According to r2SCAN+D3(BJ), Mo2 S7 Se1 W2 (P3m1, no. 156) (+1.5% (0001) biaxial strain) has an average volume per atom of 18.7 Å^3/atom.
According to evGW0@r2SCAN, ScCuSe2 (P-421m) (on the lattice of ScCuS2) has a calculated smallest valence-to-conduction band gap at the same k-point of 1.740 eV.
According to rVV10, Ga7 In1 S2 Se6 (P3m1, no. 156) ([11-20] axis strained uniaxially by -1%) has a softest optical mode frequency at q = 0 (negative if unstable) of 12.54 cm⁻¹.
According to PBEsol, Al3 Ni1 W2 (R-3m, no. 166) has a D(E) averaged from about 0.4 eV below to about 0.4 eV above EF of 0.372 states/eV per atom.
At the mBEEF level, BaSrMg4 (F-43m) shows an average volume per atom of 32.7 Å^3/atom.
According to PBEsol, C1 Hf2 N2 Ti2 (Imm2, no. 44) has a ΔEf of -1.37 eV per atom.
According to PBEsol, Ag2 In1 La1 Si1 (I4mm, no. 107) (remark: without LO-TO splitting) has a maximum zone-center phonon frequency (no LO-TO splitting) of 301 cm⁻¹.
At the HSE06 level, Mo2IrRh (P4/mmm) shows a D(E) averaged from about 0.2 eV below to about 0.2 eV above EF of 0.394 states/eV per atom, an average Fermi velocity of 8.827 10⁵ m/s, a G_Hill of 192.0 GPa, an isotropic Young's modulus in the Voigt–Reuss–Hill (VRH) scheme of 482.3 GPa, a C11 of 486.3 GPa and a C12 of 287.7 GPa.
At the mBEEF level, As1 Br1 Sr2 (R-3m, no. 166) shows an average volume per atom of 34.0 Å^3/atom.
At the r2SCAN+D3(BJ) level, Br4 Cu2 I2 Te1 (P-1, no. 2) shows a theoretical density of 4.973 g/cm3, a mean nearest-neighbour distance of 2.423 angstrom, an a-axis length of 6.841 angstrom, a b-axis length of 7.015 angstrom, a cell length c of 7.566 angstrom and an average Br nearest-neighbor distance of 2.348 angstrom.
At the HISS+SOC level, Pb3SnSeTe3 (P4/mmm) shows a calculated E_gap of 0.43 eV.
At the vdW-DF2 level, Al1 Co2 Si1 (Fm-3m, no. 225) (+1.6% (110) biaxial strain, out-of-plane dimension fixed) (remark: without LO-TO splitting) shows a maximum zone-center phonon frequency (no LO-TO splitting) of 314 cm⁻¹.
At the LDA level, RbMgAsBr5Cl (P1) shows an average electron effective mass of 1.10 m_0.
According to r2SCAN+D3(BJ)-ATM, B1 Nb1 S1 (R-3m, no. 166) (fixed NbBSe cell) has a calculated E_gap of 0.00 eV.
According to PET-MAD-S 1.6 (machine-learned potential), Na1 Sb1 Sr1 (F-43m, no. 216) has a ΔEf of -0.99 eV per atom.
According to PET-OMAD-S (machine-learned potential), Cl1 K1 has an average volume per atom of 30.4 Å^3/atom. In experiments on it, the volume is 30.94 Å³/atom (diffraction).
According to WC, Br3 Cl3 Cs2 Zr1 (P1, no. 1) (remark: doubtful: it includes the strain energy of another functional's geometry) has a ΔE_mix vs. P-3m1 Cs2ZrCl6 and P-3m1 Cs2ZrBr6 of 3.253 meV/atom.
According to PBEsol, In1 O3 Y1 (P63/mmc, no. 194) (fixed LaInO3 cell) has a softest optical mode frequency at q = 0 (negative if unstable) of -99.29 cm⁻¹.
At the MACE-MPA-0 (machine-learned potential) level, C1 N3 Nb2 V2 (Amm2, no. 38) shows a ΔEf of -0.75 eV per atom.
According to PBEsol, Au2 Sc3 Sn3 (P-62m, no. 189) has an incompressibility of 92 GPa.
At the MACE-MPA-0 (machine-learned potential) level, Mg2PdH4 (I4/mmm) shows an average volume per atom of 9.1 Å^3/atom.
At the rev-vdW-DF2 level, Bi2 Ge1 S1 Te3 (R3m, no. 160) shows a calculated E_gap of 0.30 eV.
At the PBEsol level, Co1 Pd5 (P-62m, no. 189) shows an a-axis length of 4.693 angstrom, a cell length c of 4.428 angstrom, a theoretical density of 11.62 g/cm3, a mean nearest-neighbour distance of 2.680 angstrom, a minimum distance from Co to its nearest neighbors of 2.693 angstrom and a maximum distance from Co to its first-shell neighbors of 2.709 angstrom.
At the HSE06 level, Br1 F2 K1 (P63/mmc, no. 194) shows a calculated smallest valence-to-conduction band gap at the same k-point of 4.335 eV.
At the r2SCAN level, C1 Ge1 (R-3m, no. 166) (-1.5% (10-10) biaxial strain) shows an a-axis length of 3.226 angstrom, a cell length c of 16.15 angstrom, a theoretical density of 5.848 g/cm3, a mean nearest-neighbour distance of 1.771 angstrom, a minimum distance from Ge to its nearest neighbors of 1.979 angstrom and a maximum distance from Ge to its first-shell neighbors of 1.992 angstrom.
At the r2SCAN+SOC level, ordered Mo0.375W0.625 (Pmm2, no. 25) shows an average volume per atom of 16.1 Å^3/atom.
According to PET-OMat-S+D3(BJ) (machine-learned potential), Ga1 S1 (R-3m, no. 166) ([11-20]–[0001] shear strain: +1.5%) has a softest optical mode frequency at q = 0 (negative if unstable) of 64.96 cm⁻¹.
According to DD-r2SCANH, Cd1 Mg1 S4 Zn2 (P-42m, no. 111) (+2% (001) biaxial strain, out-of-plane dimension fixed) has a calculated E_gap of 3.62 eV.
At the PBEsol level, Pt5Li (P4/mmm) shows a C33 of 125.0 GPa, a C44 of 76.02 GPa, a VRH Poisson's ratio of 0.308, a longitudinal sound speed in the polycrystalline material of 3.477 km s⁻¹, an isotropic aggregate VS of 1.831 km s⁻¹ and a Debye temperature from elastic constants of 250.0 K.
According to PBEsol, ordered Ga0.4Sc0.6N (R3m, no. 160) (fixed Ga2Al3N5 cell) has a calculated smallest valence-to-conduction band gap at the same k-point of 2.884 eV.
According to MS2, MgCu2GeTe4 (I-42m) (at 6 GPa) has a calculated E_gap of 0.44 eV.
According to PBEsol, Nb5 Ti2 (R-3m, no. 166) has an average volume per atom of 17.2 Å^3/atom.